B2 RuTi / GGA-PBEsol (remark: without LO-TO splitting) / highest zone-center phonon 232 cm⁻¹
rhombohedral YSc$_{4}$N$_{5}$ (No. 166) / PET-MAD-S 1.6 (machine-learned potential) (remark: without LO-TO splitting) / highest zone-center phonon 646 cm⁻¹
trigonal Cd$_{2}$PI (No. 156), +2% uniaxial deformation along [11$\bar{2}$0] / GGA-PBEsol (remark: without LO-TO splitting) / highest zone-center phonon 300 cm⁻¹
BN (Fmm2), -3.6% biaxial strain in the (010) plane / rev-vdW-DF2 (remark: without LO-TO splitting) / highest zone-center phonon 1552 cm⁻¹; vs lab value: unstrained BN (hexagonal, P63/mmc): highest zone-centre phonon 1370 cm⁻¹ (Lorentz oscillator parameters from literature infrared data)
tetragonal Sr$_{2}$RuPbO$_{6}$ (No. 87) / MACE-MPA-0 (machine-learned potential) (remark: without LO-TO splitting) / highest zone-center phonon 470 cm⁻¹
tetragonal HfPd$_{2}$ (No. 139), +1.6% equibiaxial strain in (001) / PET-OMAD-S (machine-learned potential) (remark: without LO-TO splitting) / highest zone-center phonon 189 cm⁻¹
InGaN2 (R-3m), at 8 GPa / optB88-vdW (remark: without LO-TO splitting) / highest zone-center phonon 573 cm⁻¹
cubic TlAlO$_{2}$ (No. 227), in the CsAlO$_{2}$ lattice / GGA-PBEsol (remark: without LO-TO splitting) / highest zone-center phonon 902 cm⁻¹
zinc-blende SnGe, external pressure of 4.5 GPa / GGA-PBE (remark: without LO-TO splitting) / highest zone-center phonon 242 cm⁻¹
rock-salt VN / GGA-PBE (remark: without LO-TO splitting) / highest zone-center phonon 363 cm⁻¹
hexagonal Ge$_{3}$C (No. 186) / GFN1-xTB (tight binding) (remark: without LO-TO splitting) / highest zone-center phonon 530 cm⁻¹
orthorhombic ZrWGe$_{2}$ (No. 71) / PET-OMat-S (machine-learned potential) (remark: without LO-TO splitting) / highest zone-center phonon 257 cm⁻¹
tetragonal CuSe (No. 131) / PBE+D4 (remark: without LO-TO splitting) / highest zone-center phonon 254 cm⁻¹; vs lab value: CuSe (hexagonal CuSe, P63/mmc): highest zone-centre phonon 262 cm⁻¹ (powder, micro-Raman spectroscopy)
matlockite-type SrFCl (P4/nmm) / GGA-PBEsol (remark: without LO-TO splitting) / highest zone-center phonon 311 cm⁻¹
cubic Ni$_{3}$Mn (No. 221), in the Be$_{3}$Mn lattice / GGA-PBEsol (remark: without LO-TO splitting) / highest zone-center phonon 467 cm⁻¹
tetragonal CoAgAl$_{2}$ (No. 123), +2% [001] uniaxial strain, lateral dimensions fixed / r²SCAN (remark: without LO-TO splitting) / highest zone-center phonon 350 cm⁻¹